According to DFT-r2SCAN, Gd substituting for V in AlB2-type VB2 (P6/mmm) (1 in 8) (remark: doubtful) has an electronic density of states near the Fermi level (within about 0.4 eV) of 0.370 states/eV per atom, a spin polarization near the Fermi level of -12.11 %, a total magnetization of the cell of 5.076 μB and a largest atomic spin magnetic moment of 6.894 μB.

According to N12, a freestanding sheet of ordered WSe0.5Te1.5 has an electronic density of states near the Fermi level (within about 0.4 eV) of 0.230 states/eV per atom.

According to HSE03, CaAg4Al6 (P-6m2) has an electronic density of states near the Fermi level (within about 0.4 eV) of 0.264 states/eV per atom.

According to DFT (LDA), Al_Ga^{0} in ordered Zr3Ga0.5Al0.5 (P-6m2) (supercell of 48 atoms) has an electronic density of states near the Fermi level (within about 0.4 eV) of 0.917 states/eV per atom.

At the optB88-vdW level, a neutral La vacancy in La2CuZnSi2 (P-6m2) (24-atom cell) shows an electronic density of states near the Fermi level (within about 0.4 eV) of 0.563 states/eV per atom.

At the AM05 level, Nb4N5 (I4/m) shows an electronic density of states near the Fermi level (within about 0.4 eV) of 0.235 states/eV per atom.

According to r²SCAN+D4, AuAl (P-6m2) has an electronic density of states near the Fermi level (within about 0.4 eV) of 0.282 states/eV per atom.

At the rVV10 level, AgP2VS6 (P2/c) (remark: not the ground state) shows an electronic density of states near the Fermi level (within about 0.4 eV) of 0.273 states/eV per atom, a spin polarization near the Fermi level of 58.98 % and a largest atomic spin magnetic moment of 1.715 μB.

At the r²SCAN+D3(BJ)-ATM level, Ba2ScSnO6 (P4/mmm) shows an electronic density of states near the Fermi level (within about 0.4 eV) of 0.718 states/eV per atom.

At the vdW-DF2 level, Ga_Ge in Y3Al4Ge2 (P31m) (substituted fraction x = 1/6) shows an electronic density of states near the Fermi level (within about 0.4 eV) of 0.445 states/eV per atom.

At the DFT-r2SCAN level, F_O (3-fold site) in fergusonite-type europium tantalate (substituted fraction x = 1/16) shows an electronic density of states near the Fermi level (within about 0.4 eV) of 0.248 states/eV per atom, a spin polarization near the Fermi level of 100 %, a total magnetization of the cell of 25 μB and a largest atomic spin magnetic moment of 6.237 μB.

According to DFT-HSE06, V_Te^{0} in Zr2BTe (P63/mmc) (supercell of 32 atoms) has an electronic density of states near the Fermi level (within about 0.4 eV) of 0.419 states/eV per atom.

At the rSCAN level, Pt3AgO6 (Cmmm) (remark: doubtful) shows an electronic density of states near the Fermi level (within about 0.4 eV) of 0.371 states/eV per atom.

At the r²SCAN+D3(BJ) level, Ba3SrCa2Pd3Ag3 (C2) shows an electronic density of states near the Fermi level (within about 0.4 eV) of 0.472 states/eV per atom and an enthalpy of mixing ΔH_mix from the Amm2 end members BaSrPdAg and BaCaPdAg of 1.028 meV/atom.

At the HISS level, Si_Al in MnAl2 (Fddd) (25% Si doping) (remark: doubtful: the cells may differ in a second way, such as a distortion that only some of them made, so their differences needn't come from the stated change) shows an electronic density of states near the Fermi level (within about 0.4 eV) of 0.386 states/eV per atom, a spin polarization near the Fermi level of -24.22 %, a total magnetization of the cell of 7.426 μB and a largest atomic spin magnetic moment of 4.141 μB.

In the lab, UIr2Si2 (P4/nmm) shows an ordered moment of 0.1 μB (for U, neutron diffraction). According to DFT (LDA), UIr2Si2 (I4/mmm) has an electronic density of states near the Fermi level (within about 0.4 eV) of 1.492 states/eV per atom and a largest atomic spin magnetic moment of 1.505 μB.